ThPbBr6 [P-31c] by r²SCAN -> formation energy per atom -1.76 eV per atom
rhombohedral TiIr2RhAl4 [R-3m] by DFT-LDA (remark: not the ground state) -> DOS near EF (about ±0.2 eV) 0.801 states/eV per atom, spin polarisation near the Fermi level 12.95 %, max. atomic spin moment ms 0.375 Bohr magnetons
trigonal HfPt2O6 [P-31m] by GGA-PBEsol -> frequency of the lowest Γ-point optical mode (negative values denote imaginary frequencies) 153.4 cm^-1
γ′-Ni3Al [Pm-3m] by GGA-PBEsol -> DOS near EF (about ±0.4 eV) 0.963 states/eV per atom, spin polarisation near the Fermi level -23.79 %, max. atomic spin moment ms 0.239 Bohr magnetons; vs measured: ordered moment = 0.075 μB (cubic Cu3Au type (L1_2), for Ni, magnetisation)
trigonal HfNb2VN4 [P3m1], neutral niobium-on-vanadium antisite defect (Nb_V), 32-atom simulation cell by WC -> DOS near EF (about ±0.4 eV) 0.295 states/eV per atom
tetragonal NaH3ZnO3 [P42bc] by HSE -> mean atomic volume 9.8 Å³/atom
triclinic Hf3Ni7 [P-1] by HSE -> DOS near EF (about ±0.4 eV) 0.413 states/eV per atom
orthorhombic SrPd2Sb [Pnma], (0 1 0)-oriented surface, 10.6 Å thick layer by r2SCAN+SOC -> DOS near EF (about ±0.2 eV) 0.331 states/eV per atom